LaScIn (P4/nmm), Sn_In defect, sublattice concentration 1/8 by PBEsol => substitutional energy -0.90 eV
Pd2AsSe (P21/c) by HSE12s => D(E) averaged from about 0.4 eV below to about 0.4 eV above EF 0.365 states/eV per atom
wolframite-type MgMoO4 (P2/c) by HSE12 => theoretical largest spacing between adjacent energy levels near the Fermi level 4.596 eV, theoretical gap between the highest occupied and lowest unoccupied levels 4.596 eV [lab value: MgMoO4 (C2/m): band gap = 4.97 eV (single crystal, optical absorption edge)]
Sc8Se3S4 (C2/m), N substituting for S (site 3 of 3), 1 in 8 by r²SCAN => D(E) averaged from about 0.4 eV below to about 0.4 eV above EF 0.489 states/eV per atom
Mn2NiO8, Ru_Mn defect in a sheet, sublattice concentration 1/6 by r²SCAN => length of lattice vector a 4.952 Å, thickness between the outermost atoms 6.743 Å, avg. dopant–NN distance (4 neighbors) 1.720 Å, areal strain based on area per atom 0.467 %
Sc2Fe3Ir (R-3m), Ir_Fe^0 defect, simulation box of 24 atoms by r²SCAN => mean radial displacement of the defect's first coordination shell (positive outward) 0.044 Å, maximum displacement of a host atom from its unrelaxed position 0.075 Å
1T-TiSe2 (P-3m1) by HSEsol => theoretical band gap 0.00 eV [lab value: band gap = 0.08 eV (1T, normal state (1x1x1), 300 K, ARPES)]
Pt13Ag3 (P-6m2), Ir_Pt defect (next to 2 Ag and 10 Pt), sublattice concentration 1/26 by PBEsol => length of lattice vector a 5.534 Å, cell parameter along the c axis 9.200 Å, avg. dopant–NN distance (12 neighbors) 2.773 Å, change in average atomic volume -0.205 %
BaMnAs2O8 (C2/m) by OFR2 (remark: not the ground state) => net spin moment 0.25 μB/atom
AgAl8 (I4/mmm), (110) surface, 12.1 Å film by r2SCAN+SOC => work function Φ 4.49 eV
Mo2S2SeTe (C2/m), two-dimensional (2D) nanosheet, number of layers: 1 by TASK (remark: doubtful) => conduction band minimum below the vacuum level 3.28 eV
Sn3Se4 (R-3m) by r²SCAN => D(E) averaged from about 0.2 eV below to about 0.2 eV above EF 0.396 states/eV per atom
YAgZrS4 (Imma) by PBEsol => effective mass of electrons 0.26 m0
GaBP2 (Pmc21), B_Ga^0 defect, 32-atom simulation cell, with respect to the elemental phases by MS1 (remark: doubtful: it includes the strain energy of another functional's geometry) => formation energy E_f 0.30 eV
Ti5VC2N4 (Cm) by HSE06 => D(E) averaged from about 0.4 eV below to about 0.4 eV above EF 0.280 states/eV per atom
BaBi2O6 (Fddd), (010) surface, 4.0 Å film by r²SCAN => specific surface energy 0.72 J/m^2
TlInCdGeSe4 (I222) by r²SCAN => hole effective mass mh* harmonically averaged over directions 0.572 m0
BaSr4O5 (C2/m) by rigid-ion Morse (force field) => polycrystalline shear modulus in the Voigt-Reuss-Hill approximation 38.19 GPa, Young's modulus E in the Hill approximation 97.12 GPa, Hill-averaged Poisson ratio 0.271, polycrystalline longitudinal elastic wave velocity vl 4.786 km s⁻¹, shear sound speed (polycrystalline) 2.681 km s⁻¹, θD from the mean sound velocity 340.6 K
SmCoGe (Pnma) by r²SCAN (remark: doubtful) => net spin moment 1.61 μB/atom
(0001) CrRh3 surface (P63/mmc), film 8.4 angstroms in thickness by PET-OMat-S (machine-learned potential) => specific surface energy 2.16 J/m^2
Ag2GeSiS4 (Pmn21) by PET-OMAD-S (machine-learned potential) (remark: without LO-TO splitting) => highest optical phonon frequency at Γ 509 cm-1
(100) PtNi4Cu4 surface (I4/mmm), film 7.6 angstroms in thickness by HSE06 => theoretical band gap 0.00 eV
Ga4PAsSb2 (I-4), N_P defect, sublattice concentration 1/4 by HSE06 => theoretical largest spacing between adjacent energy levels near the Fermi level 0.764 eV, theoretical gap between the highest occupied and lowest unoccupied levels 0.764 eV
PtNi7Ge5Si3 (Pm), Cu_Ni defect (site 2 of 7), sublattice concentration 1/14 by PBEsol => substitutional energy 1.09 eV